Lattice constant c: theory against experiment

LaRhIn (P-62m). Calculations give 4.13 Å with DFT-r2SCAN and 4.144 Å with DFT-PBE. Measurements give 4.129 Å (Fe2P type).

delafossite AgInO2. Calculations give 18.82 Å with DFT-PBEsol, 19.07 Å with B3LYP and 18.89 Å with PBE0. Experiment gives 18.878 Å (diffraction), 18.875 Å (3-layer polytype, powder X-ray diffraction) and 18.887 Å (3-layer polytype, powder XRD).

EuHCl (P4/nmm). Calculations give 6.792 Å with DFT-PBEsol. Measurements give 6.896 Å (PbFCl type) and 6.929 Å (powder, Guinier X-ray diffraction).

UNiGa (P-62m). Calculations give 4.062 Å with DFT-PBEsol. Experiment gives 4.022 Å, 4.022 Å (Fe2P type, 298 K) and 4.016 Å (Fe2P type, 298 K).

hexagonal close-packed Ar. Calculations give 6.397 Å with HSE06+D3. Experiment gives 6.141 Å (β, hP2, below 83.8 K) and 6.143 Å (hcp, 4 K, metastable).

KCrSe2 (R-3m). Calculations give 22.2 Å with DFT-PBE and 21.86 Å with DFT-PBEsol. Experiment gives 22.222 Å (295 K, powder X-ray diffraction) and 22.056 Å (single crystal, 100 K, single-crystal X-ray diffraction).

ScPdSn (P-62m). Calculations give 3.589 Å with DFT-r2SCAN. Measurements give 3.62 Å (Fe2P type).

CoBr2 (P-3m1). Calculations give 6.95 Å with DFT-HSE06, 6.389 Å with DFT-r2SCAN and 6.962 Å with PBE0. Measurements give 6.12 Å (CdI2 type).